DFT results

Task: estimate the DFT (PBEsol) result for Pt3Zr in P63/mmc (remark: doubtful).
Answer: resistivity ρ at 300 K 21.0 μΩ cm

Task: estimate the r2SCAN meta-GGA result for B2 WMo in Pm-3m.
Answer: resistivity ρ at 300 K 6.2 μΩ cm

Task: estimate the DFT (PBEsol) result for rock-salt ScSe in Fm-3m (-0.75% uniaxial strain along [110]) (remark: doubtful).
Answer: resistivity ρ at 300 K 48.3 μΩ cm

Q: What does DFT (PBEsol) give for Ir2Sb in Fm-3m?
A: The resistivity ρ at 300 K is 4.7 μΩ cm.

Q: What does r2SCAN meta-GGA give for B1 lutetium monosulfide (under biaxial strain of +1.5% in the (001) plane)?
A: The resistivity ρ at 300 K is 38.3 μΩ cm.

Experimentally, AuAl2 (Fm-3m) has a resistivity of 7.9 μΩ cm (face-centred cubic).
Task: estimate the r2SCAN meta-GGA result for purple plague (AuAl2) in Fm-3m.
Answer: resistivity ρ at 300 K 6.0 μΩ cm

Experiment gives unstrained AuIn2 (Fm-3m) a resistivity of 8 μΩ cm (295 K, quoted from Jan et al.).
Task: estimate the DFT (PBEsol) result for AuIn2 in Fm-3m (-1% uniaxial strain along [001]).
Answer: resistivity ρ at 300 K 7.7 μΩ cm

Experimentally, WC (P-6m2) has a resistivity of 20 μΩ cm (hexagonal, 293 K).
Q: What does DFT (PBEsol) give for hexagonal WC in P-6m2?
A: The resistivity ρ at 300 K is 11.2 μΩ cm.